DFT results

When SnSi3O8 in P2/m (+1.6% biaxial strain in the (001) plane, other dimensions held) is calculated with PBE, the calculated band gap is 2.49 eV.
We ran PBEsol on SrCaH4 in Pmn21 (remark: without LO-TO splitting) and found that its top optical phonon is 1105 cm⁻¹.
When a sheet of WReS3Se (+3% uniaxial strain in its plane, at right angles to a shortest lattice vector) is calculated with LDA (remark: doubtful), the work function is 4.80 eV.
When SiSn in I-4m2 is calculated with r2SCAN, the lattice constant a is 5.319 Å, the lattice constant c is 3.050 Å, the density is 5.651 g/cm³, the mean distance to the nearest neighbour is 2.767 Å, the shortest distance from Si to its first shell of neighbours is 2.767 Å and the longest distance from Si to its first shell of neighbours is 3.050 Å.
When AlIn4PAs4 in Cm (-1% biaxial strain in the (010) plane) is calculated with PBEsol, the energy relative to the unstrained cell is 1.991 meV/atom and the mean in-plane stress, positive in tension is -1.192 GPa.
When lanthanum lutetium oxide (LaLuO3) in P3m1 (+1% biaxial strain in the (0001) plane) is calculated with HSE03, the calculated smallest direct gap is 5.035 eV. In experiments on unstrained LaLuO3 (perovskite, Pnma), the optical gap is 5.6 eV.
When Mo3WS8 in Imm2 (+1% biaxial strain in the (010) plane) is calculated with GFN1-xTB (tight binding), the calculated smallest direct gap is 1.373 eV.
When MoCrO6 in P4/mmm is calculated with PW91+U, the calculated band gap is 0.00 eV.
When La2NiSiS6 in P4/mmm (at 10 GPa) is calculated with r2SCAN, the density of states within about 0.2 eV of the Fermi level is 0.221 states/eV per atom.
When NbInSr2O6 in Fm-3m is calculated with LDA, the volume is 13.3 Å³ per atom. As measured, NbInSr2O6 (P21/c) has a volume of 13.36 Å³/atom (diffraction).
When VPtS2Se2 in P-3m1 is calculated with PBE+D3(BJ), the net moment is 0.18 μB per atom.
We ran HSE06@PBE on HZO (HfZrO4) in Pc (-0.8% biaxial strain in the (001) plane) and found that its calculated smallest direct gap is 6.254 eV.
We ran PBE+U on Fe2KF7 in Cmmm and found that its lattice constant a is 6.367 Å, its lattice constant b is 10.60 Å and its lattice constant c is 3.927 Å.
When indium monotelluride (InTe) in R3m is calculated with r2SCAN+rVV10, the volume is 35.8 Å³ per atom. Experiment gives InTe (Fm-3m) a volume of 29.22 Å³/atom (diffraction).
When InNi2La2 in P4/mbm (+1.5% shear strain between [110] and [001]) is calculated with r2SCAN, the density of states within about 0.2 eV of the Fermi level is 0.663 states/eV per atom, the energy relative to the unstrained cell is 0.584 meV/atom and the shear stress is 0.553 GPa.
We ran MACE-MPA-0 (machine-learned potential) on SnGe4 in R3m (+2.4% biaxial strain in the (010) plane) and found that its energy relative to the unstrained cell is 10.03 meV/atom and its mean in-plane stress, positive in tension is 2.515 GPa.
We ran PET-OMat-S (machine-learned potential) on matlockite-type BaFBr in P4/nmm (-1.2% uniaxial strain along [110]) and found that its energy relative to the unstrained cell is 0.583 meV/atom and its uniaxial stress, positive in tension is -0.587 GPa.
We ran PBE on hcp magnesium in P63/mmc (-2% biaxial strain in the (0001) plane) and found that its volume is 22.2 Å³ per atom. When unstrained Mg (P63/mmc) is measured, the volume is 23.79 Å³/atom (diffraction).
We ran r2SCAN on Zr3Hf2N5 in R-3m (remark: doubtful: it includes the strain energy of another functional's geometry) and found that its energy of formation is -1.99 eV per atom.
We ran PBE on Mn2Cu2AsSb in P21/m (-1.5% uniaxial strain along [100]) and found that its calculated band gap is 0.00 eV.
We ran PBE on HfBa2S4 in I4/mmm (-0.75% biaxial strain in the (100) plane) (remark: doubtful) and found that its shortest distance from Ba to its first shell of neighbours is 3.054 Å.
We ran PET-OMat-S+D3(BJ) (machine-learned potential) on α-silicon nitride in P31c (+1.2% uniaxial strain along [0001]) and found that its volume is 10.5 Å³ per atom. As measured, unstrained Si3N4 (P31c) has a volume of 10.49 Å³/atom (diffraction).
When SnSi2Ge3 in Imm2 (-2% uniaxial strain along [010]) is calculated with SevenNet-l3i5 (machine-learned potential), the lowest optical phonon at the zone centre (negative if imaginary) is 74.18 cm⁻¹.
We ran BLYP on MnS in Fm-3m (remark: not the ground state) and found that its volume is 18.2 Å³ per atom. Experiment gives it a volume of 17.82 Å³/atom (diffraction).